Y3LuO6 (R3)
functional: PBE
unit-cell parameter a: 5.760 Å
lattice parameter c: 15.09 Å

NbWSi4 (Cmmm), neutral vacancy on the Nb sublattice, 36-atom supercell, elemental reference states
functional: r2SCAN
remark: doubtful: it includes the strain energy of another functional's geometry
E_form: 4.1 eV

ordered Sn0.5Ge0.5BiSbTe4 (Cm)
functional: PET-MAD-S 1.6 (machine-learned potential)
remark: doubtful: it includes the strain energy of another functional's geometry
mixing enthalpy with respect to Cm SnGeBi4Te8 and Cm SnGeSb4Te8: 0.293 meV per atom

SnGeSeTe (R3m), (11-20) surface, 8.3 Å film
functional: PBEsol
EA: 4.1 eV

lithium nitride (Li3N) (P6/mmm)
functional: r2SCAN+D3(BJ)
remark: doubtful: it includes the strain energy of another functional's geometry
E_form: -0.5 eV per atom
observed: formation enthalpy -164.56 kJ/mol (298 K)

TaTiRu2 (P4/mmm), (110) surface, 4.3 Å film
functional: PBEsol
remark: doubtful
average DOS within approximately ±0.2 eV of the Fermi level: 0.796 states/eV per atom

ordered PbS0.5Se0.5 (P3m1), (11-20) facet, 5.0 Å thick film
functional: SCAN
computed minimum direct band gap: 1.935 eV
observed: bulk PbS0.5Se0.5 (alloy, Fm-3m): band gap 0.33 eV (300 K)

TaMoS2Te2 (P-6m2), neutral vacancy on the Te sublattice, supercell of 24 atoms
functional: rev-vdW-DF2
average DOS within approximately ±0.4 eV of the Fermi level: 0.366 states/eV per atom

w-boron nitride (P63mc)
functional: revTPSS
remark: doubtful: it includes the strain energy of another functional's geometry
E_form: -1.2 eV per atom
observed: formation enthalpy -262 kJ/mol, or -1.36 eV/atom (w-BN (wurtzitic), 298 K, derived from measured w-BN to h-BN transformation enthalpy, differential scanning calorimetry)

wurtzite GaSb (P63mc), Te substituting for Sb, 5.56% Te
functional: PBE
unit-cell parameter a: 4.413 Å
lattice parameter c: 7.196 Å
⟨d_NN⟩ (dopant site, 4-fold coordination): 2.798 Å
volume change per atom: 1.117 %

SrPtAs (P63/mmc), neutral vacancy on the Sr sublattice, supercell of 24 atoms
functional: PBE
average DOS within approximately ±0.4 eV of the Fermi level: 0.657 states/eV per atom

LiGeSi (R3m)
functional: PBE
atomic volume: 19 Å³/atom